DFT results

W6CoPt (P4/mmm); PBEsol; net spin moment 0.01 μB per atom
LaMnTeO6 (Cc); PBE+U; net spin moment 0.44 μB per atom
SnPbZrRuO6 (Imm2); r2SCAN; net spin moment 0.20 μB per atom
TaVO4 (Cmmm); PW91; net spin moment 0.33 μB per atom
β-MnO2 (P4_2/mnm), -1.5% biaxial strain in the (100) plane; PBE; net spin moment 0.00 μB per atom
AgMnSi (F-43m); PBEsol; net spin moment 1.33 μB per atom
Mn2CoNi (P4/mmm); TPSS; net spin moment 2.23 μB per atom
Ni3Fe (P-6m2); PBE; net spin moment 1.08 μB per atom; vs measured: Fe0.25Ni0.75 (Pm-3m): saturation moment per atom 1.22 μB (single crystal, 300 K, atomically ordered, volume magnetization)
VSnS3Se (P3m1), +2.4% shear strain between [11-20] and [1-100]; r2SCAN; net spin moment 0.17 μB per atom
Sc2MnFeO6 (Fm-3m); r2SCAN; net spin moment 0.71 μB per atom
K2OsCl4Br2 (Imm2); PBE; net spin moment 0.22 μB per atom
calcite-type VBO3 (R-3c), -1.2% biaxial strain in the (0001) plane; PBE; net spin moment 0.40 μB per atom; vs measured: unstrained VBO3 (R-3c): saturation moment per atom 0.362 μB (single crystal, static magnetisation)